Computed values

Formula, Symmetry, System, Theory, Remark, Result, experiment
orthorhombic Ga2Na2SeTe3, Fmm2, -, GGA-PBEsol, -, hole effective mass m_h* harmonically averaged over directions 0.471 m_e, -
cubic TlCdLi2, F-43m, -, LDA, -, min. optical phonon freq. at Γ (imag. as negative) 115.3 cm^-1, -
cubic RhFeMnGe, F-43m, -, WC, -, magnetic moment per atom 1.01 μB per atom, -
W2MoS4Te2, Cm, -2% uniaxial strain along [010], HSE06+D3(BJ), -, calculated E_g (direct) 1.882 eV, -
rhombohedral PtTi3S8, R-3m, -, PET-OMat-S+D3(BJ) (machine-learned potential), without LO-TO splitting, highest Γ-point phonon frequency 382 cm^-1, -
Ca2ScAuS6, Fm-3m, -, LDA, doubtful: it includes the strain energy of another functional's geometry, heat of formation -0.93 eV per atom, -
monoclinic ZrSi2GeO8, Cm, -, r²SCAN, -, average electron effective mass 0.60 m_e, -
orthorhombic Ru3ScZr2, Immm, -, MACE-MPA-0 (machine-learned potential), -, min. optical phonon freq. at Γ (imag. as negative) -43.07 cm^-1, -
rhombohedral AgPd2PtMg4, R-3m, -, GGA-PBEsol, -, DOS within ~0.2 eV of E_F 0.362 states/eV per atom, -
YInSe3, R3m, -, r2SCAN+rVV10, doubtful: it includes the strain energy of another functional's geometry, heat of formation -1.41 eV per atom, -
hexagonal Sn8Co, P-62m, -, HSE06, -, heat of formation 0.18 eV per atom, -
hexagonal AlB3N3As, P-6m2, -, SCAN, doubtful: it includes the strain energy of another functional's geometry, heat of formation 1.87 eV per atom, -
orthorhombic Al3GaMn, Imma, -0.75% biaxial strain in the (001) plane, GGA-PBEsol, -, distance from aluminum to the furthest atom in its first coordination sphere 3.090 Å; strain along the (001) plane normal 0.305 %, -
orthorhombic Ta2O5, Pbam, -1% uniaxial strain along [100], GGA-PBEsol, -, atomic volume 17.3 Å³/atom, unstrained Ta2O5 (Pmmm): volume 12.73 Å³/atom (diffraction)
tetragonal TiBaP2, P4/nmm, -, HSE06, -, DOS within ~0.2 eV of E_F 0.063 states/eV per atom, -
cubic PbRhZrLi, F-43m, -, PET-OMat-S (machine-learned potential), -, bulk elastic modulus 112 GPa, -
Ti2CoPtSi2, R3m, on the lattice of Ti2CoNiSi2, HSE06, -, calculated band gap 0.00 eV, -
α-SnSe, Pnma, +6.75% shear strain between [100] and [001], SG4, -, calculated band gap 0.45 eV, "unstrained SnSe (orthorhombic, Pnma): band gap 0.9 eV"
rhombohedral Mo3V3Sb2, R32, -, rSCAN, doubtful: it includes the strain energy of another functional's geometry, heat of formation -0.16 eV per atom, -
antifluorite Mg2C, -, "-2.25% biaxial strain in the (001) plane, other dimensions held", r²SCAN, -, hole effective mass m_h* harmonically averaged over directions 0.692 m_e; strain energy E_s 13.38 meV/atom; direction-averaged in-plane stress σ_ip (positive for tension) -7.511 GPa, -
trigonal Al6CuNi3, P3m1, -, SevenNet-0 (machine-learned potential), -, elastic stiffness coefficient c44 33.68 GPa; Poisson's ratio (Voigt–Reuss–Hill average) 0.366; polycrystalline longitudinal sound velocity 6.199 km/s; transverse wave speed c_T in a polycrystalline solid 2.853 km/s; elastic Debye temperature θ_D 396.3 K, -
Mg2HfZrRh2Ga2, Fmm2, -, HSE06, -, calculated band gap 0.00 eV, -
rhombohedral In2MnBa2O6, R-3m, -, OFR2, -, magnetic moment per atom 0.27 μB per atom, -
tetragonal Rh2NiTi3, P4/mmm, -, PET-OMat-S (machine-learned potential), -, atomic volume 14.5 Å³/atom, -
trigonal AlAgS2, P3m1, +0.5% uniaxial strain along [11-20], HSE06, -, atomic volume 18.4 Å³/atom, unstrained AlAgS2 (P3m1): volume 18.14 Å³/atom (diffraction)
rhombohedral TaYMg2O6, R3, -, r²SCAN, -, average electron effective mass 1.82 m_e, -
ScGeBiTe4, -, "two-dimensional crystal, +0.75% biaxial strain in its plane", r²SCAN, doubtful, ionization potential 6.05 eV, -
ZnSnN2, Pna21, on the lattice of ZnGeN2, r²SCAN, -, average electron effective mass 0.12 m_e, -
orthorhombic Zr2HfN, Immm, +1.5% biaxial strain in the (001) plane, PET-OMat-S (machine-learned potential), -, strain energy E_s 7.672 meV/atom; direction-averaged in-plane stress σ_ip (positive for tension) 4.425 GPa, -
orthorhombic Ce2N2Cl5, Cmmm, -, optB88-vdW, doubtful: the cell isn't fully relaxed, DOS within ~0.2 eV of E_F 1.094 states/eV per atom, -
orthorhombic Al3In4Sb4As3, Imm2, on the lattice of Ga4Al3Sb4As3, GGA-PBEsol, -, average electron effective mass 0.13 m_e, -
RbKAg2Cl6, P-1, at 8 GPa, GGA-PBEsol, doubtful: two programs disagree under PBEsol, spectral reflectance at 589 nm 11.97 %, -